DFT results

- cubic B1 F4 In1 Te1 (F-43m, No. 216): PBE (remark: doubtful) density of states N(E) averaged over approximately EF ± 0.2 eV 0.105 states/eV per atom
- beta-quartz SiO2: SevenNet-l3i5 (machine-learned potential) V/N 14.0 Å³ per atom [experiment: volume 13.23 Å³/atom (diffraction)]
- trigonal N4 Nb3 Ru1 (P3m1, No. 156), tin-on-niobium substitution (site 1 of 3), under -0.75% of biaxial strain in the (0001) plane, 8.33% Sn: r2SCAN density of states N(E) averaged over approximately EF ± 0.4 eV 0.367 states/eV per atom
- IrO2 (P42/mnm), Hf substituting for Ir, 1 in 8: r2SCAN cell length a 4.557 angstrom, c-axis lattice parameter 3.178 angstrom, mean distance between the dopant and its 6 nearest neighbours 2.040 angstrom, change in average atomic volume 2.199 %